Simulation summary

HfTi2Sr3O9 (space group P-3m1) was studied in r²SCAN+D3(BJ)-ATM, where its calculated smallest direct gap equals 2.928 eV.
Within r²SCAN+D3(BJ), tungsten thiotetrachloride (space group P-1) (pressure: 1.5 GPa) is found to have a calculated smallest direct gap of 1.905 eV.
Within GLLB-SC, CdZn5Se6 (space group P3m1) (on the lattice of MgZn5Se6) is found to have a calculated smallest direct gap of 1.894 eV. When unstrained CdZn5Se6 (alloy, F-43m) is measured, the band gap is 2.43 eV (295 K, free-exciton photoluminescence).
NbKS3 (space group R-3) was studied in DFT-HSE06, where its calculated smallest direct gap equals 2.126 eV.
Within DFT-r2SCAN, Zn2HgMg2Se5 (space group R3m) (same cell size and shape as Mg2HgZn2S5) is found to have a calculated smallest direct gap of 1.447 eV.
3R-CuYO2 (+2% biaxial strain parallel to (11-20)) was studied in r²SCAN+SOC, where its calculated smallest direct gap equals 2.925 eV.
Within DFT-HSE06, Sr2Mn2OSe2F2 (space group I4/mmm) is found to have a calculated smallest direct gap of 3.174 eV and a largest local spin magnetic moment μ_spin of 4.242 μ_B.
hawleyite (cadmium sulfide) was studied in PBEsol+D3(BJ), where its calculated smallest direct gap equals 1.056 eV. Measurements on it find a band gap of 2.41 eV (cubic).
AlSiCN (space group P3m1) was studied in PBEsol+D3(BJ), where its calculated smallest direct gap equals 4.101 eV.
Within DFT-HSE06, α-SnS (space group Pnma) (-2.25% biaxial strain in the (001) plane, other dimensions held) is found to have a calculated smallest direct gap of 1.422 eV. Experiment gives unstrained SnS (orthorhombic, Pnma) a smallest direct gap of 1.3 eV (approximate).
CdMg2O3 (space group P-3m1) was studied in DFT-PBEsol, where its calculated smallest direct gap equals 2.167 eV.
Al2Mg2S2Se3 (space group P-3m1) (uniaxial ε_[1-100] = -4.5%, ε_⊥ = 0) was studied in HSE06+D3, where its calculated smallest direct gap equals 2.531 eV, its total energy per atom referenced to zero strain equals 15.74 meV atom⁻¹ and its tension-positive uniaxial stress equals -5.149 GPa.